Benchmark for TiMn2 Laves phase

Lattice constant c
- calculated, revPBE: 7.875 Å
- calculated, r²SCAN+D4: 7.881 Å
- calculated, r²SCAN+rVV10: 7.867 Å
- calculated, r²SCAN+D3: 7.847 Å
- calculated, optB88-vdW: 7.797 Å
- calculated, optB86b-vdW: 7.763 Å
- calculated, r2SCAN: 7.91 Å
- calculated, BEEF-vdW: 7.857 Å
- calculated, LDA: 7.656 Å
- calculated, vdW-DF3-opt2: 7.761 Å
- calculated, PBE: 7.814 Å
- calculated, vdW-DF2: 7.959 Å
- calculated, PBEsol: 7.72 Å
- calculated, RPBE: 7.899 Å
- experiment: 7.88 Å (MgZn2 type (C14))
- experiment: 7.93 Å (C14)
- experiment: 7.938 Å (diffraction)
- experiment: 7.939 Å (MgZn2 type, X-ray diffraction)

Formation energy
- calculated, PBE: -0.265 eV/atom
- calculated, r2SCAN: -0.134 eV/atom
- calculated, HSE06: 0.086 eV/atom
- calculated, vdW-DF2: -0.276 eV/atom
- calculated, vdW-DF3-opt2: -0.322 eV/atom
- calculated, r²SCAN+D4: -0.141 eV/atom
- calculated, PBE+D3: -0.316 eV/atom
- calculated, RPBE: -0.25 eV/atom
- calculated, optB88-vdW: -0.313 eV/atom
- calculated, HSEsol: 0.066 eV/atom
- calculated, PBEsol: -0.329 eV/atom
- calculated, LDA: -0.338 eV/atom
- calculated, MS2: -0.211 eV/atom
- calculated, SevenNet-l3i5 (machine-learned potential): -0.346 eV/atom
- experiment: -87 kJ/mol, or -0.3 eV per atom (formation enthalpy, give or take 0.023, at 298 K, by drop calorimetry)

Volume
- calculated, PET-OMATPES (a learned potential that was trained on r²SCAN), at its own relaxed structure and not DFT's: 14.4 Å³/atom
- calculated, HSE06: 16.74 Å³/atom
- calculated, SevenNet-l3i5 (machine-learned potential): 12.66 Å³/atom
- calculated, revPBE+D3: 12.15 Å³/atom
- calculated, PBEsol: 12.17 Å³/atom
- calculated, PBE0: 16.66 Å³/atom
- calculated, LDA: 11.83 Å³/atom
- calculated, vdW-DF3-opt2: 12.33 Å³/atom
- calculated, MACE-MPA-0 (machine-learned potential): 12.68 Å³/atom
- calculated, PET-OMat (a learned potential that was trained on PBE), at its own relaxed structure and not DFT's: 12.59 Å³/atom
- calculated, LAK: 15.66 Å³/atom
- calculated, PBE: 12.63 Å³/atom
- calculated, PET-OMat-S (machine-learned potential): 12.59 Å³/atom
- calculated, r2SCAN: 14.18 Å³/atom
- experiment: 13.27 Å³/atom (diffraction)
- experiment: 13.38 Å³/atom (diffraction)

Young's modulus
- calculated, r2SCAN: 206 GPa
- calculated, PBEsol: 185 GPa
- experiment: 217 GPa (micro-indentation at room temperature)

Lattice constant a
- calculated, r²SCAN+D3: 4.941 Å
- calculated, BLYP: 4.777 Å
- calculated, PBE+D3: 4.687 Å
- calculated, revPBE: 4.759 Å
- calculated, PBE: 4.73 Å
- calculated, PBEsol: 4.674 Å
- calculated, vdW-DF3-opt2: 4.691 Å
- calculated, r2SCAN: 4.985 Å
- calculated, rev-vdW-DF2: 4.696 Å
- calculated, r²SCAN+D4: 4.965 Å
- calculated, r²SCAN+rVV10: 4.956 Å
- calculated, optB86b-vdW: 4.693 Å
- calculated, revPBE+D3: 4.672 Å
- calculated, LDA: 4.625 Å
- experiment: 4.826 Å (MgZn2 type (C14))
- experiment: 4.81 Å (MgZn2 type (C14))
- experiment: 4.833 Å (diffraction)
- experiment: 4.831 Å (MgZn2 type, X-ray diffraction)